According to LDA, c-BN has a mean atomic volume of 5.8 Å³/atom. In experiments on it, the volume is 5.91 Å³/atom (diffraction). According to PET-OMat-S (machine-learned potential), ordered Ir₂Si₀.₅Ge₀.₅ [P6̄m2, hexagonal] has an E_f of -0.13 eV atom⁻¹. According to SevenNet-0 (machine-learned potential), MoZrCN [R3m, rhombohedral] (remark: without LO-TO splitting) has a maximum zone-center phonon frequency (no LO-TO splitting) of 536 1/cm. According to GGA-PBEsol, TiSnPb₂O₆ [P4/mmm, tetragonal] (remark: doubtful) has a m_e* of 0.71 m_0. At the PET-MAD-S 1.6 (machine-learned potential) level, RuCu2Al6 [Fmmm] shows a mean atomic volume of 16.2 Å³/atom. According to HSE06@PBE, 2H-Si₀.₅Ge₀.₅ has a calculated minimum direct band gap of 0.941 eV. According to Stillinger-Weber (force field), ordered Hg₀.₅Zn₀.₅S₀.₅Se₀.₅ [Pmm2, orthorhombic] has a lowest optical-branch frequency at the BZ center (negative for an imaginary mode) of 96.50 1/cm. According to MACE-MPA-0 (machine-learned potential), VTiO₄ [P2₁/m, monoclinic] (biaxially strained by -1.5% in the (100) plane) has a mean atomic volume of 16.7 Å³/atom. At the MACE-MPA-0 (machine-learned potential) level, ordered In₀.₅Ga₀.₅AlS₃ [Cm, monoclinic] shows a mean atomic volume of 20.7 Å³/atom. At the vdW-DF2 level, beta-Si₃N₄ [P6₃/m, hexagonal] (P63 starting geometry) shows an energy relative to the P63/m phase of -0.01 meV/atom. According to LDA, γ-CuTi has a N(E_F) of 0.618 states/eV per atom and a Fermi velocity averaged over the Fermi surface of 3.966 10⁵ m/s. According to PBE+D3(BJ), ordered Sn₀.₅Ge₀.₂₅Si₀.₂₅O₂ [I4̄, tetragonal] (biaxially strained by +0.8% in the (110) plane) has a calculated band-gap energy of 1.42 eV. At the RPBE level, NiAg [R-3m] shows a calculated band-gap energy of 0.00 eV. At the LAK level, GaInO₃ [R3̄, rhombohedral] shows a calculated minimum direct band gap of 2.614 eV. Experiment gives GaInO3 (β-Ga2O3 type, C2/m) a band gap of 3.3 eV (approximate). At the HSE06@PBE level, SnPbRb₂Br₆ [P4/mmm, tetragonal] (lattice parameters set to Rb₂PbSnI₆ values) shows a calculated band-gap energy of 2.31 eV. According to MACE-MPA-0+D3(BJ) (machine-learned potential), Pb₃ZnO₄ [I4mm, tetragonal] has a mean atomic volume of 18.7 Å³/atom. According to PET-OMat-S (machine-learned potential), Ru₅Mo₃ [Pmm2, orthorhombic] has an E_f of 0.01 eV atom⁻¹. At the LDA level, KLaTi2O6 [P4/mmm] (+1.5% uniaxial strain along [100]) shows a mean atomic volume of 11.6 Å³/atom. At the WC level, Ta₃LaPb₃O₁₂ [R3m, rhombohedral] shows a directionally averaged hole effective mass (harmonic mean) of 0.852 m_0. According to LDA, hcp Cu [P6₃/mmc, hexagonal] (biaxially strained by +1% in the (0001) plane) has an electronic density of states near the Fermi level (within about 0.2 eV) of 0.313 states/eV per atom, a Fermi velocity averaged over the Fermi surface of 10.15 10⁵ m/s, an energy difference ΔE with respect to the unstrained lattice of 2.356 meV/atom and an average in-plane stress (σ_xx + σ_yy)/2 (tensile > 0) of 3.280 GPa. At the GW (G₀W₀@PBE) level, S [P3121] shows a calculated minimum direct band gap of 3.350 eV. At the LDA level, ZnNaO₄ [P2/m, monoclinic] shows an electronic density of states near the Fermi level (within about 0.2 eV) of 0.703 states/eV per atom. At the PBE+D3(BJ) level, SnGa4Te7 [P-3m1] shows a ρ of 6.681 g/cc, an avg. NN distance r_NN of 2.842 Å, a unit-cell edge length a of 4.109 Å, a c-axis lattice parameter of 21.95 Å and an average distance from the Sn site to its 6 nearest neighbors of 3.040 Å. At the PBE+U level, Co₂LaNaF₈ [I422, tetragonal] shows a largest local spin magnetic moment μ_spin of 2.790 μB. According to HSE06@PBE, beta-GaSe [P6₃/mmc, hexagonal] has a calculated band-gap energy of 1.55 eV. Measurements on it find a band gap of 2.0 eV. According to GGA-PBE, ordered Sn₀.₁₂₅Si₀.₈₇₅ [R3m, rhombohedral] (biaxially strained by +1% in the (0001) plane) has an energy difference ΔE with respect to the unstrained lattice of 2.249 meV/atom and an average in-plane stress (σ_xx + σ_yy)/2 (tensile > 0) of 1.688 GPa. At the MACE-MPA-0 (machine-learned potential) level, CoGe₂NiSi₄ [Pm, monoclinic] shows a mean atomic volume of 15.2 Å³/atom. At the LDA+SOC level, NaCl-type ScP shows a mean atomic volume of 17.6 Å³/atom. When it is measured, the volume is 18.74 Å³/atom (diffraction). At the revTPSS level, Zr2SiN4 [Pm] (remark: doubtful) shows a directionally averaged hole effective mass (harmonic mean) of 1.875 m_0. At the WC level, Ru4Pt2NiAl7 [P4mm] (-1.6% uniaxial strain along [110]) shows a calculated band-gap energy of 0.00 eV. At the SevenNet-l3i5 (machine-learned potential) level, Cu₃Pt₂Co₃ [P4mm, tetragonal] (biaxially strained by -1% in the (001) plane) shows an energy difference ΔE with respect to the unstrained lattice of 1.747 meV/atom and an average in-plane stress (σ_xx + σ_yy)/2 (tensile > 0) of -2.271 GPa. At the EAM (force field) level, L10 PtCo shows a stiffness matrix element C44 of 97.47 GPa, a Hill-averaged Poisson ratio of 0.371, an aggregate compressional wave velocity V_P of 4.457 km s⁻¹, a shear sound speed (polycrystalline) of 2.019 km s⁻¹ and a Debye temperature Θ_D from the average sound velocity of 289.1 K.